formula  symmetry  case  functional  remark  result  observed
IrKRb₂O₆  #225  -  HSE06  -  atomic volume 17.7 Å³/atom  -
AgLaMg₄  #123  -  HISS  doubtful  electronic density of states near the Fermi level (within about 0.2 eV) 0.425 states/eV per atom  -
Ti₂NP  #194  -  HSE06  -  atomic volume 11.9 Å³/atom  -
CSi4  Imma  -  r2SCAN  -  atomic volume 16.5 Å³/atom  -
PdRhTa₂  #123  -  HSE06  -  atomic volume 15.8 Å³/atom  -
YPtSb  F-43m  -  r2SCAN  -  a-axis lattice constant 6.585 Å; D_calc 9.437 g/cc; average nearest-neighbour interatomic distance 2.852 Å; mean interatomic distance between yttrium and its 4 nearest neighbouring atoms 2.852 Å  a = 6.532 Å (powder)
In₂Pt₂B  #71  -  r2SCAN  -  electronic density of states near the Fermi level (within about 0.2 eV) 0.292 states/eV per atom  -
Ga₃In₂P₃As₂  #160  -  PBEsol  without LO-TO splitting  highest optical phonon frequency at Γ 361 cm⁻¹  -
AlGa₃In₃Sb₇  #160  -  SevenNet-l3i5 (machine-learned potential)  without LO-TO splitting  highest optical phonon frequency at Γ 259 cm⁻¹  -
phi-In₂Ag  -  -  HISS  -  atomic volume 22.4 Å³/atom  volume = 22.17 Å³/atom (diffraction)
SrLi6F8  R-3  -  r²SCAN+D3(BJ)  -  relative permittivity εr (electronic contribution, averaged over directions) 1.991; n_avg (long-wavelength limit, mean over directions) 1.411; signed birefringence (nε − nω) -0.003  -
Sr₂KO₆I  #148  -1.5% equibiaxial strain in (112̄0)  SevenNet-l3i5 (machine-learned potential)  -  atomic volume 15.9 Å³/atom  -
B1 zinc(II) oxide  -  -0.75% [001] uniaxial strain  LDA  -  atomic volume 9.3 Å³/atom  unstrained ZnO (P63mc): volume = 11.90 Å³/atom (298 K, diffraction)
HfRhPdSn  F-43m  -  PBEsol  without LO-TO splitting  highest optical phonon frequency at Γ 157 cm⁻¹  -
Sn₂Cu₂Ag  #187  -  PBEsol  -  softest optical mode frequency at q = 0 (negative if unstable) -49.90 cm⁻¹  -
Ir₆WZr  #123  -  PBEsol  without LO-TO splitting  highest optical phonon frequency at Γ 225 cm⁻¹  -
BiInSb2Te6  Imm2  -  HSE06  -  E_form -0.06 eV/atom  -
Ca2NiPd  Fm-3m  on the lattice of Ca2PtPd  HSEsol  doubtful: the cells may be in different spin or electronic states, so their differences needn't come from the stated change; without LO-TO splitting  highest optical phonon frequency at Γ 210 cm⁻¹  -
Rb₄Sr₄AsPBi₂  #107  at the lattice parameters of Cs₄Sr₄AsPBi₂  PBEsol  -  theoretical band gap 0.63 eV  -
AgZn  #164  -  r2SCAN  -  D_calc 9.127 g/cc; average nearest-neighbour interatomic distance 2.698 Å; a-axis lattice constant 2.864 Å; lattice constant c 8.873 Å; mean distance between the zinc site and the 12 closest atoms 2.781 Å  -
RhIr₂W  #63  -  PET-OMat-S (machine-learned potential)  -  bulk elastic modulus 328 GPa  -
ScIr2AgB2  Cmmm  -  r2SCAN  -  electronic density of states near the Fermi level (within about 0.2 eV) 0.426 states/eV per atom  -
SnPdAu₂  #119  -  MACE-MPA-0 (machine-learned potential)  -  bulk elastic modulus 109 GPa  -
ordered Ge₀.₈₇₅Si₀.₁₂₅  #160  -  AM05  doubtful: it includes the strain energy of another functional's geometry  E_form 0.01 eV/atom  -